compound  space group  theory  result  measured
SrTa₂F₁₁  Ibam  DFT-r2SCAN  formation energy per atom -3.6 eV per atom  -
Y₃Co₄Ge₄  I4̄3m  DFT-r2SCAN  electronic density of states at the Fermi level N(EF) 0.38 per eV per atom  -
Zr₂RhPt₃Si₄  P4̄m2  DFT-r2SCAN  Zr 4d PDOS at EF (states/eV/Zr atom) 0.37; Rh 4d PDOS at EF (states/eV/Rh atom) 0.41; Pt 5d PDOS at EF (states/eV/Pt atom) 0.13; Si 3p PDOS at EF (states/eV/Si atom) 0.12  -
LiLaSiO4  P21/c  DFT-r2SCAN  dNN(Si–O) 1.63 Å; dNN(Li–O) 1.96 Å; dNN(La–O) 2.40 Å  -
LiY₂Te₃  Immm  r2SCAN+rVV10  formation energy per atom -1.5 eV per atom  -
Ge₂ON₂  Cmc2₁  DFT-r2SCAN  atomic volume 13 Å^3/atom  volume 13.68 Å³/atom (diffraction)
Ni₂Sb₃  R3̄c  DFT-r2SCAN  Ni 3d electron count per atom (filled states) 8.9; Ni 3d-band center vs. EF (occupied states) -2.44 eV; Sb 5s electron count per atom (filled states) 1.8; Sb 5s-band center vs. EF (occupied states) -9.62 eV; Sb 5p electron count per atom (filled states) 3.4; Sb 5p-band center vs. EF (occupied states) -3.59 eV  -
CoPd₂Pt₆  P6̄m2  DFT-r2SCAN  slope of ln(magnetic moment) vs. ln(volume) 0.56; incompressibility K 234 GPa  -
CaCu9In2  R-3m  DFT-r2SCAN  average net Bader charge per Ca atom 1.39 e; average net Bader charge per Cu atom -0.23 e; average net Bader charge per In atom 0.32 e  -
Li₃Rh₂IrO₆  C2/m  DFT-r2SCAN  m*h (13° off [101̄]) 6.0 m0; hole effective mass along [010] 12 m0; m*h (17° off [101]) 13 m0  -
Sc₆Fe₂Au  Immm  DFT-r2SCAN  shear modulus G 33.1 GPa; Young's modulus 86.5 GPa; Poisson coefficient 0.31; ρ_calc 5.34 g/cm³; incompressibility K 74.7 GPa; elastic anisotropy index Aᵁ 0.25  -
C₂₀H₃₆I₂N₄NiO₂  P1̄  r2SCAN+rVV10  shear modulus G 5.6 GPa; Young's modulus 14.5 GPa; Poisson coefficient 0.29; ρ_calc 1.86 g/cm³; incompressibility K 11.0 GPa; elastic anisotropy index Aᵁ 2.0  -
LiAgF2  C2/m  r2SCAN + SOC  r²SCAN bandgap including SOC 2.18 eV  -
ZrTi₄N  C2/c  DFT-r2SCAN  lightness (L*) 80; a* value -1; CIELAB b* 2; colour coordinate C* (CIELAB) 3  -
Sc₅BiSb₄  Immm  r2SCAN+rVV10  Drude plasma energy ħΩ_p 2.68 eV; √⟨v_F²⟩ 6.90 ×10⁵ m/s; electrical resistivity times electron MFP 48.1 ×10⁻¹⁶ Ω m²; smallest principal plasma frequency 2.67 eV; ωp,max 2.70 eV; figure of merit ρλ along the optimal transport axis 47.6 ×10⁻¹⁶ Ω m²  -
diopside-type CaMgGe₂O₆  -  r2SCAN + SOC  r²SCAN bandgap including SOC 4.06 eV  -
Sc6NiRh  I4/mmm  DFT-r2SCAN  imaginary dielectric function ε2 (interband only) at 3 eV 9.3; imaginary dielectric function ε2 (interband only) at 5 eV 6.9  -
Li₄MnFe₃O₈  C2/m  r2SCAN+U  calculated band gap 1.2 eV  -
Bi₂MgCoO₆  P2₁/c  r2SCAN+U  O 2p electron count per atom (filled states) 5.0; O 2p-band center vs. EF (occupied states) -3.25 eV  -
Zn₂AsAt  I4̄2d  r2SCAN+rVV10  mean Bader atomic volume of zinc 17.9 Å³; mean Bader atomic volume of arsenic 30.4 Å³; mean Bader atomic volume of astatine 45.4 Å³  -
BaAuIn  P6̄2m  DFT-r2SCAN  450 nm reflectance 40 %; 550 nm reflectance 52 %; 633 nm reflectance 60 %; 650 nm reflectance 60 %  -
LiCaAs  Pnma  GW (G0W0 from r2SCAN)  calculated smallest direct gap 2.42 eV; Z(VBM) 0.77; quasiparticle renormalization factor Z at the CBM 0.77; calculated energy gap including spin-orbit interaction 2.34 eV; calculated smallest same-k valence-to-conduction gap with SOC 2.36 eV  -
Ba₂YbTaO₆  Fm3̄m  DFT-HSE06  calculated smallest direct gap 5.02 eV  -
Ba3Cu2Sb4  C2/m  r2SCAN+rVV10  mean Bader atomic volume of barium 28.9 Å³; mean Bader atomic volume of copper 20.6 Å³; mean Bader atomic volume of antimony 38.7 Å³  -